Simulation summary

With DFT (PBEsol), we obtain for Zn<sub>5</sub>S<sub>3</sub>Se<sub>2</sub> (R3m) (at 1 GPa) a mean atomic volume of 20 Å³ per atom.

Experiment gives Au3Cd (P4/mmm) at ambient pressure a volume of 17.46 Å³/atom (diffraction). Calculations on Au3Cd (Pm-3m) (at 12 GPa) with vdW-DF-C09 yield a mean atomic volume of 17 Å³ per atom.

With AM05, we obtain for Mg<sub>4</sub>NPCl<sub>2</sub> (I-4m2) a mean atomic volume of 17 Å³ per atom.

With r2SCAN+D3(BJ), we obtain for In<sub>8</sub>Te<sub>3</sub>Se<sub>3</sub>S<sub>2</sub> (Pm) ((001) plane strained biaxially by +2%) a mean atomic volume of 32 Å³ per atom.

With rigid-ion Morse (force field), we obtain for Ca3Fe2O6 (I4/mmm) a mean atomic volume of 12 Å³ per atom.

With PET-OMat-S (machine-learned potential), we obtain for PdInSn2 (P-3m1) (-2.4% biaxial strain in the (10-10) plane) a mean atomic volume of 25 Å³ per atom.

As measured, unstrained GaPO4 (P3121) has a volume of 12.74 Å³/atom (293 K, diffraction). With PET-OMAD-S (machine-learned potential), we obtain for alpha-GaPO<sub>4</sub> (P3<sub>1</sub>21) (under uniaxial strain of -0.5% in the [11-20] direction) a mean atomic volume of 13 Å³ per atom.

Calculations on Nb<sub>4</sub>CN<sub>3</sub> (P-6m2) with r2SCAN+D3(BJ)-ATM yield a mean atomic volume of 11 Å³ per atom.

Calculations on Fe<sub>4</sub>SnSi<sub>3</sub> (R3) with DFT (PBEsol) yield a mean atomic volume of 12 Å³ per atom.

With DFT (PBEsol), we obtain for ScInGa2O6 (R3) (-0.75% biaxial strain in the (0001) plane) a mean atomic volume of 11 Å³ per atom.

With DFT (PBE), we obtain for AlBNP (P3m1) ((0001) plane strained biaxially by -1%) a mean atomic volume of 11 Å³ per atom.

Experiment gives HgS (F-43m) a volume of 25.05 Å³/atom (diffraction). With DFT (PBEsol), we obtain for HgS (P6<sub>3</sub>mc) a mean atomic volume of 25 Å³ per atom.

When ZnSeO3 (Pbca) is measured, the volume is 13.40 Å³/atom (diffraction). With PET-OMat-S (machine-learned potential), we obtain for ZnSeO<sub>3</sub> (Pbca) a mean atomic volume of 14 Å³ per atom.

With DFT (PBE), we obtain for TiMoRe<sub>2</sub> (Fm-3m) ((110) plane strained biaxially by -3%) a mean atomic volume of 15 Å³ per atom.

Calculations on InAlO<sub>3</sub> (R3c) with MACE-MPA-0 (machine-learned potential) yield a mean atomic volume of 11 Å³ per atom.

With DFT (PBE), we obtain for Lu12Ni2In3 (I4/mmm) a mean atomic volume of 26 Å³ per atom.

When Li2RhGa (F-43m) is measured, the volume is 13.72 Å³/atom (diffraction). With r2SCAN meta-GGA, we obtain for Li2RhGa (F-43m) a mean atomic volume of 13 Å³ per atom.

As measured, unstrained Tl2As2SnS6 (P-3) has a volume of 25.17 Å³/atom (diffraction). With r2SCAN meta-GGA, we obtain for Tl2As2SnS6 (P-3) (-2.4% biaxial strain in the (0001) plane) a mean atomic volume of 25 Å³ per atom.

With MACE-MPA-0 (machine-learned potential), we obtain for MnPtNi<sub>2</sub> (Cmmm) (remark: not the ground state) a mean atomic volume of 13 Å³ per atom.

With PET-MAD-S 1.6 (machine-learned potential), we obtain for Sc<sub>6</sub>InN<sub>7</sub> (Immm) (under uniaxial strain of -3% in the [010] direction) a mean atomic volume of 11 Å³ per atom.

In the lab, unstrained TlCu2TaS4 (Ama2) shows a volume of 23.07 Å³/atom (diffraction). Calculations on TlCu<sub>2</sub>TaS<sub>4</sub> (Ama2) ((001) plane strained biaxially by -2.4%) with DFT (PBEsol) yield a mean atomic volume of 21 Å³ per atom.

With DFT (PBE), we obtain for AlNb<sub>2</sub>Mo<sub>3</sub>Co<sub>7</sub> (R3m) (remark: doubtful) a mean atomic volume of 13 Å³ per atom.

Experimentally, Pt2Si (I4/mmm) has a volume of 15.49 Å³/atom (diffraction). With MACE-MPA-0 (machine-learned potential), we obtain for Pt<sub>2</sub>Si (P6<sub>3</sub>/mmc) (remark: doubtful: it relaxed to a cell whose proportions differ from the given one's by over 8%) a mean atomic volume of 15 Å³ per atom.

With DFT (PBEsol), we obtain for Mn<sub>6</sub>SSe<sub>4</sub>Te (P3m1) a mean atomic volume of 25 Å³ per atom.